First-principles data

When β-Sn (under 2 GPa pressure) is calculated with r2SCAN, the density of states within about 0.2 eV of the Fermi level is 0.429 states/eV per atom, the mean Fermi velocity is 13.58 10⁵ m/s, the Drude plasma energy (mean over directions) is 9.251 eV, the Drude plasma energy (in the basal plane) is 9.483 eV, the Drude plasma energy (along c) is 8.769 eV and the resistivity times mean free path, ρλ (mean over directions) is 8.474 10⁻¹⁶ Ω m².
When ZnIn2 [Fm-3m] is calculated with PBE+SOC, the density of states within about 0.2 eV of the Fermi level is 0.375 states/eV per atom.
We ran r2SCAN on D022 NbPd3 and found that its density of states within about 0.2 eV of the Fermi level is 0.451 states/eV per atom, its mean Fermi velocity is 4.751 10⁵ m/s, its Drude plasma energy (mean over directions) is 4.511 eV, its Drude plasma energy (in the basal plane) is 4.897 eV, its Drude plasma energy (along c) is 3.617 eV and its resistivity times mean free path, ρλ (mean over directions) is 13.53 10⁻¹⁶ Ω m².
We ran LDA on LaZn5 [P6/mmm] and found that its density of states within about 0.2 eV of the Fermi level is 0.381 states/eV per atom.
When antiperovskite La3InN is calculated with r2SCAN, the density of states within about 0.2 eV of the Fermi level is 0.446 states/eV per atom, the Drude plasma energy (mean over directions) is 3.066 eV and the resistivity times mean free path, ρλ (mean over directions) is 25.00 10⁻¹⁶ Ω m².
We ran PW91 on D022 NbAl3 and found that its density of states within about 0.2 eV of the Fermi level is 0.131 states/eV per atom.
When D022 TiAl3 [I4/mmm] (+1% uniaxial strain along [110]) is calculated with PBEsol, the density of states within about 0.2 eV of the Fermi level is 0.450 states/eV per atom, the mean Fermi velocity is 4.492 10⁵ m/s, the Drude plasma energy (mean over directions) is 4.208 eV, the resistivity times mean free path, ρλ (mean over directions) is 14.33 10⁻¹⁶ Ω m², the energy relative to the unstrained cell is 1.243 meV/atom and the uniaxial stress, positive in tension is 2.594 GPa.
When ordered RuGe0.5Si0.5 [Fm-3m] is calculated with PBEsol, the density of states within about 0.2 eV of the Fermi level is 0.157 states/eV per atom, the mean Fermi velocity is 8.947 10⁵ m/s, the shear modulus (Hill average) is 100.0 GPa, the Young's modulus (Hill average) is 265.9 GPa, the elastic constant C11 is 486.0 GPa and the elastic constant C12 is 145.8 GPa.
We ran SCAN on WGeC2 [P-4m2] and found that its density of states within about 0.2 eV of the Fermi level is 0.455 states/eV per atom and its mean Fermi velocity is 5.806 10⁵ m/s.
We ran r2SCAN on TiMo [Pm-3m] and found that its density of states within about 0.2 eV of the Fermi level is 1.711 states/eV per atom, its mean Fermi velocity is 4.272 10⁵ m/s, its Drude plasma energy (mean over directions) is 8.529 eV and its resistivity times mean free path, ρλ (mean over directions) is 3.676 10⁻¹⁶ Ω m².
We ran LDA on ScRh3B [Pm-3m] and found that its density of states within about 0.2 eV of the Fermi level is 0.612 states/eV per atom.
When ordered Ta0.5Nb0.5W [Pmmm] is calculated with TPSS, the density of states within about 0.2 eV of the Fermi level is 0.660 states/eV per atom and the mean Fermi velocity is 6.926 10⁵ m/s.
When NaTiS2 [R-3m] is calculated with LAK, the density of states within about 0.2 eV of the Fermi level is 0.629 states/eV per atom and the mean Fermi velocity is 3.132 10⁵ m/s.
We ran PBEsol on MgSnO2 [P-4m2] (remark: doubtful) and found that its density of states within about 0.2 eV of the Fermi level is 0.070 states/eV per atom.
We ran PBEsol on HgS [P3_121] and found that its density of states within about 0.2 eV of the Fermi level is 0.320 states/eV per atom and its energy relative to the zinc blende structure is 118.2 meV/atom.
When rock salt TaC [Fm-3m] is calculated with PBE, the density of states within about 0.2 eV of the Fermi level is 0.315 states/eV per atom and the mean Fermi velocity is 9.647 10⁵ m/s.
We ran PBE on TiTaC2 [P4/mmm] and found that its density of states within about 0.2 eV of the Fermi level is 0.295 states/eV per atom and its mean Fermi velocity is 6.975 10⁵ m/s.
We ran PBEsol on Ag3Ir [P-6m2] and found that its density of states within about 0.2 eV of the Fermi level is 0.681 states/eV per atom, its mean Fermi velocity is 4.867 10⁵ m/s, its Drude plasma energy (mean over directions) is 6.993 eV, its Drude plasma energy (in the basal plane) is 7.579 eV, its Drude plasma energy (along c) is 5.641 eV and its resistivity times mean free path, ρλ (mean over directions) is 8.490 10⁻¹⁶ Ω m².
We ran PBE on TiNi [Cmcm] (in the unit cell of ZrNi) and found that its density of states within about 0.2 eV of the Fermi level is 0.957 states/eV per atom and its mean Fermi velocity is 2.127 10⁵ m/s.
When MoTaC2 [P-3m1] (in the unit cell of MoVC2) is calculated with PBEsol, the density of states within about 0.2 eV of the Fermi level is 0.508 states/eV per atom, the mean Fermi velocity is 4.277 10⁵ m/s, the Drude plasma energy (mean over directions) is 5.482 eV, the Drude plasma energy (in the basal plane) is 5.547 eV, the Drude plasma energy (along c) is 5.350 eV and the resistivity times mean free path, ρλ (mean over directions) is 7.952 10⁻¹⁶ Ω m².
We ran WC on Pd2Cd3 [P-3m1] (in the unit cell of Pd2In3) and found that its density of states within about 0.2 eV of the Fermi level is 0.385 states/eV per atom.
We ran PBEsol on TaNbC [P3m1] and found that its density of states within about 0.2 eV of the Fermi level is 0.306 states/eV per atom, its mean Fermi velocity is 3.486 10⁵ m/s, its shear modulus (Hill average) is 125.1 GPa, its Young's modulus (Hill average) is 322.3 GPa, its elastic constant C11 is 463.6 GPa and its elastic constant C12 is 159.1 GPa.
When Hg2STe [R3m] is calculated with PBEsol, the density of states within about 0.2 eV of the Fermi level is 0.080 states/eV per atom, the shear modulus (Hill average) is 13.24 GPa, the Young's modulus (Hill average) is 36.37 GPa, the elastic constant C11 is 69.67 GPa, the elastic constant C12 is 36.75 GPa and the elastic constant C13 is 34.87 GPa.
When Li3Au [Fm-3m] (+1.5% uniaxial strain along [001]) is calculated with r2SCAN, the density of states within about 0.2 eV of the Fermi level is 0.301 states/eV per atom, the mean Fermi velocity is 7.845 10⁵ m/s, the Drude plasma energy (mean over directions) is 6.076 eV, the Drude plasma energy (in the basal plane) is 6.068 eV, the Drude plasma energy (along c) is 6.093 eV and the energy relative to the unstrained cell is 0.107 meV/atom.
We ran PBEsol on Zr3MoAl2N2 [P3m1] (in the unit cell of Ti3MoAl2N2) and found that its density of states within about 0.2 eV of the Fermi level is 0.339 states/eV per atom.
We ran PBEsol on fluorite-type LaH2 (-0.5% isotropic strain within the (001) plane) and found that its density of states within about 0.2 eV of the Fermi level is 0.317 states/eV per atom, its mean Fermi velocity is 5.080 10⁵ m/s, its Drude plasma energy (mean over directions) is 3.948 eV, its Drude plasma energy (in the basal plane) is 3.968 eV, its Drude plasma energy (along c) is 3.907 eV and its resistivity times mean free path, ρλ (mean over directions) is 16.72 10⁻¹⁶ Ω m². Measurements on LaH2 (Fm-3m) find a plasma energy of 3.88 eV (film, ellipsometry).
When Li [Fm-3m] is calculated with PBE, the density of states within about 0.2 eV of the Fermi level is 0.496 states/eV per atom, the mean Fermi velocity is 7.974 10⁵ m/s, the Drude plasma energy (mean over directions) is 6.653 eV and the resistivity times mean free path, ρλ (mean over directions) is 9.380 10⁻¹⁶ Ω m². As measured, Li (Im-3m) has a plasma energy of 6.4 eV (by fitting optical data).
When MoSi2-type Ti2Pd (+1.5% isotropic strain within the (001) plane) is calculated with LDA (VWN), the density of states within about 0.2 eV of the Fermi level is 0.631 states/eV per atom and the mean Fermi velocity is 4.156 10⁵ m/s.
When IrPtSi2 [P4/mmm] is calculated with RPBE, the density of states within about 0.2 eV of the Fermi level is 0.663 states/eV per atom and the mean Fermi velocity is 5.574 10⁵ m/s.
When LaAu2B2 [I4/mmm] (in the unit cell of LaCo2B2) is calculated with PBE, the density of states within about 0.2 eV of the Fermi level is 0.413 states/eV per atom.
We ran PW91 on rock-salt ScN [Fm-3m] (+2.25% biaxial strain in the (001) plane, other dimensions held) and found that its density of states within about 0.2 eV of the Fermi level is 0.018 states/eV per atom, its energy relative to the unstrained cell is 16.02 meV/atom and its mean in-plane stress, positive in tension is 9.650 GPa.
When CrB-type VB [Cmcm] is calculated with LDA, the density of states within about 0.2 eV of the Fermi level is 0.295 states/eV per atom and the mean Fermi velocity is 3.983 10⁵ m/s.